crystal & symmetry & system & method & calculated electronic band gap [eV] & experiment \\
\hline
SnSb2S2Te2 & - & sheet, +0.5% biaxial strain in its plane & HSE06@PBE & 0.62 & - \\
HfSn3O8 & P-4m2 & - & SCAN & 1.63 & - \\
wurtzite GaN & P6$_3$mc, #186 & - & B3LYP & 3.18 & band gap 3.4 eV (bulk) \\
ordered CdS$_{0.5}$Se$_{0.5}$ & P3m1, #156 & - & DFT (r2SCAN) & 1.20 & - \\
H3TeCCl3 & P21/c & +2% uniaxial strain along [010] & PBEsol+D3 & 2.82 & - \\
Cs$_2$TiCl$_3$Br$_3$ & R3m, #160 & at a pressure of 4.5 GPa & GW (G0W0 from PBE) & 3.48 & - \\
TiHfCN & P4/mmm & -0.8% uniaxial strain along [001] & DFT-LDA & 0.00 & - \\
SiGe & P3m1 & - & hybrid DFT (HSE06) & 1.05 & Si0.5Ge0.5 (alloy, amorphous): optical gap 1.43 eV (film, hydrogenated a-Si,Ge:H, about 50 at.% Ge, magnetron sputtered, Tauc plot) \\
ordered Sn$_{0.5}$Si$_{0.5}$Se$_2$ & C2, #5 & under biaxial strain of -3% in the (010) plane & HSE06@PBE & 1.67 & - \\
ordered Al$_{0.625}$Ga$_{0.375}$ & C2/m, #12 & - & DFT (PBE) & 0.00 & - \\
CaIn$_2$Se$_4$ & I$\bar{4}$, #82 & - & HSE06@PBE & 2.25 & - \\
MnNiCl$_2$I$_2$ & Cm, #8 & uniaxial strain ∥ [001]: +2.4% & rev-vdW-DF2 & 0.00 & - \\
GeSSe & Cc, #9 & uniaxial strain ∥ [001]: -1% & hybrid DFT (HSE06) & 2.90 & - \\
ordered InCl$_{0.5}$Br$_{0.5}$ & - & 2D sheet, strained +2% along both in-plane axes & WC & 2.41 & - \\
ZnSnO$_3$ & C2/m, #12 & under +0.75% shear between [100] and [010] & DFT (PBE) & 0.63 & ZnSnO3 (phase not stated): band gap 3.5 eV (1e+20 carriers per cm³) \\
NaMg2BO3F2 & R32 & at 5 GPa & HSE06@PBE & 6.12 & - \\
TiS$_2$ & - & 2D sheet & GFN1-xTB (tight binding) & 0.51 & - \\
Sc$_2$InAl$_3$N$_6$ & Amm2, #38 & - & DFT (PBE) & 0.62 & - \\
SnSiO4 & P21/c & +2% uniaxial strain along [100] & HSE06@PBE & 3.87 & - \\
LaYO3 & P3m1 & -1.2% biaxial strain in the (0001) plane & DFT (PBE) & 4.09 & - \\
CSi15 & Amm2 & - & DFT (PBEsol) & 0.00 & - \\
ordered GaP$_{0.8}$As$_{0.2}$ & R3m, #160 & uniaxial strain ∥ [1$\bar{1}$00]: +1.6% & PBE0 & 2.60 & unstrained GaP0.8As0.2 (alloy, F-43m): band gap 2.2 eV (300 K) \\
BaSrMg4P4 & P-3m1 & - & DFT (PBE) & 1.18 & - \\
Zr3CN & R3c & +1.2% biaxial strain in the (0001) plane & DFT (PBE) & 0.00 & - \\
In$_2$AlSb$_3$ & C222$_1$, #20 & lattice fixed to that of Ga$_2$AlSb$_3$ & HSE06@PBE & 1.48 & - \\
Cd3ZnSe4 & R-3m & - & AM05 & 0.00 & - \\
BiSbSe$_3$ & Cc, #9 & - & DFT (PBE) & 0.68 & - \\
LiCrS$_2$ & C2/m, #12 & under biaxial strain of -0.8% in the (001) plane & DFT (PBEsol) & 0.73 & - \\
EuGe2-type SrGe$_2$ & - & - & DFT (PBEsol) & 0.00 & - \\
Ga$_2$B$_2$N$_3$P & Pmm2, #25 & - & HSE06@PBE & 2.29 & - \\
Ta2Zr2CN3 & P4/mmm & at 8 GPa & MS2 & 0.00 & - \\
PbPS$_3$ & - & 2D sheet & LAK & 2.61 & - \\